Formula	Space group	Case	experiment	Theory	Remark	Highest-frequency Γ mode without LO–TO splitting [cm-1]
Ir2Cu	I4/mcm	-	-	SevenNet-0 (machine-learned potential)	without LO-TO splitting	347
Ni3Ru	R-3m	-	-	GGA-PBE	without LO-TO splitting	270
ZnCl2	-	sheet, +2% biaxial strain in its plane	-	GGA-PBE	without LO-TO splitting	256
TaSbO5	I4mm	-	-	optB88-vdW	without LO-TO splitting	960
GeSi3	P3m1	[0001] axis strained by +1.6%, remaining dimensions unchanged	Si0.75Ge0.25 (diamond-type random alloy, Fd-3m): highest zone-centre phonon 502 cm⁻¹ (film, 300 K, Raman scattering)	Tersoff (force field)	without LO-TO splitting	508
fluorite MgF2	-	[110] axis strained by -3%, remaining dimensions unchanged	unstrained MgF2 (P42/mnm): highest zone-centre phonon 515 cm⁻¹ (polarized Raman scattering at room temperature)	vdW-DF-cx	without LO-TO splitting	428
1T-PtSe2	P-3m1	-	-	rev-vdW-DF2	without LO-TO splitting	213
LiBi	P4/mmm	-	-	LDA	without LO-TO splitting	269
TiRuIrAl	P4mm	at 3 GPa	-	PET-OMat-S+D3(BJ) (machine-learned potential)	without LO-TO splitting	425
zinc-blende GaBi	F-43m	-	-	GGA-PBE	without LO-TO splitting	172
MgZnO2	R3m	-	-	GGA-PBE	without LO-TO splitting	530
Pt4GeSi3	Pmn21	-	-	SevenNet-l3i5 (machine-learned potential)	without LO-TO splitting	375
Mo2P3F3	Cmmm	-	-	GGA-PBE	without LO-TO splitting	510
BaSrTi2O6	P4/mmm	ε_[001] = +0.75%, uniaxial	-	PET-OMAD-S (machine-learned potential)	without LO-TO splitting	678
SrTiO2Se	Pmm2	at 7.5 GPa	-	PET-OMat-S (machine-learned potential)	without LO-TO splitting	733
PbHgSTe	P4/mmm	-	-	GGA-PBEsol	without LO-TO splitting	121
Ge11C	P3m1	-	-	GFN1-xTB (tight binding)	without LO-TO splitting	522
Cd5Se2Te3	I-4m2	-	-	r²SCAN	without LO-TO splitting	180
CoCuIr4O8	F-43m	-	-	MACE-MPA-0 (machine-learned potential)	without LO-TO splitting	483
hexagonal-diamond Ge	-	at 4.5 GPa	Ge (4-layer polytype, P63/mmc) at ambient pressure: highest zone-centre phonon 299 cm⁻¹ (powder, Raman)	Tersoff (force field)	without LO-TO splitting	353
CoPtAl2	P3m1	-	-	EAM (force field)	doubtful: it relaxed to a cell whose proportions differ from the given one's by over 8%; without LO-TO splitting	306
AlB2-type NbB2	-	(0001) biaxial strain, ε = +2.4%	-	r²SCAN	without LO-TO splitting	704
In2PAs	R3m	-	-	GGA-PBE	without LO-TO splitting	288
BiCuSeO	P4/nmm	-3% biaxial strain in the (110) plane, other dimensions held	-	PET-OMat-S (machine-learned potential)	without LO-TO splitting	458
YMgGe	Cmcm	-	-	MACE-MPA-0 (machine-learned potential)	without LO-TO splitting	273
Pb3NAs	Pnma	-	-	PET-OMat-S (machine-learned potential)	doubtful: it relaxed to a cell whose proportions differ from the given one's by over 8%; without LO-TO splitting	282
wurtzite InAs	-	-	InAs (P63mc): highest zone-centre phonon 217.2 cm⁻¹ (nanostructure, 78 K, Raman scattering)	PBE+D3	without LO-TO splitting	208
PtPdSi	P-62m	-1.5% biaxial strain in the (0001) plane	-	GGA-PBE	without LO-TO splitting	390
BeCo	Pm-3m	-	-	GGA-PBE	without LO-TO splitting	523
zircon-type HfSiO4	-	-	highest zone-centre phonon 1018 cm⁻¹ (Raman spectroscopy)	GGA-PBEsol	without LO-TO splitting	1017
rock-salt AlSb	Fm-3m	-	AlSb (F-43m): highest zone-centre phonon 319 cm⁻¹ (infrared reststrahlen reflectivity)	GGA-PBE	without LO-TO splitting	161
ScInN2	P4/mmm	-	-	GGA-PBE	without LO-TO splitting	492